Task: estimate the PBEsol+D3 result for cubic BaSnF6 in Fm-3m (-1.6% biaxial strain in the (001) plane).
Answer: computed minimum vertical band gap 5.610 eV

Task: estimate the HSE06 result for monoclinic BiInS3 in P21/m (+1.6% biaxial strain in the (010) plane).
Answer: computed minimum vertical band gap 2.378 eV
Measurements on BiInS3 (Pnma) find a band gap of 1.3 eV (film, 500 nm, optical absorption).

Q: What does HSE06 give for chalcopyrite ZnSiP2 in I-42d (+2% biaxial strain in the (100) plane)?
A: The computed minimum vertical band gap is 2.110 eV.
In experiments on unstrained ZnSiP2 (I-42d), the smallest direct gap is 3.03 eV (80 K, thermoreflection).

Q: What does r2SCANh give for monoclinic ordered SrTa0.5Nb0.5F7 in Pm (-1.5% biaxial strain in the (001) plane)?
A: The computed minimum vertical band gap is 6.565 eV.

Task: estimate the HSE06 result for MgCd2SeSTe in Cm.
Answer: computed minimum vertical band gap 1.937 eV

Task: estimate the HSE06 result for trigonal LaAgCdAs2 in P3m1 (on the lattice of LaAgCdP2).
Answer: computed minimum vertical band gap 1.225 eV

Q: What does HSE06 give for Si2N2O in Cmc21?
A: The computed minimum vertical band gap is 6.642 eV.

Q: What does r²SCAN give for tetragonal AgBiS2 in P-4m2?
A: The computed minimum vertical band gap is 0.268 eV.

Task: estimate the HSE06 result for tetragonal Cs2GeCl5Br in I4mm.
Answer: computed minimum vertical band gap 3.074 eV

Task: estimate the evGW0@r2SCAN result for rhombohedral Ba2NF in R-3m (at 4 GPa).
Answer: computed minimum vertical band gap 1.820 eV

Q: What does HSE06 give for Sr4ZnCdAs4 in Cm (on the lattice of Ca4ZnCdAs4)?
A: The computed minimum vertical band gap is 1.520 eV.

Q: What does HSE06 give for cubic RhAsSe in P213?
A: The computed minimum vertical band gap is 1.968 eV.

Task: estimate the HSE06 result for tetragonal Zn2SiO4 in I-42d (at 9 GPa).
Answer: computed minimum vertical band gap 5.037 eV
In the lab, Zn2SiO4 (willemite, R-3) at ambient pressure shows a band gap of 5.4 eV.

Q: What does HISS give for orthorhombic Cu2CdHfS2Se2 in Fmm2?
A: The computed minimum vertical band gap is 2.696 eV.

Task: estimate the DD-RSH-CAM result for Na2MgSnSe4 in I-4.
Answer: computed minimum vertical band gap 3.455 eV

Q: What does LC-ωPBE give for trigonal TlAlMo2O8 in P-3m1 (on the lattice of CsAlMo2O8)?
A: The computed minimum vertical band gap is 11.25 eV.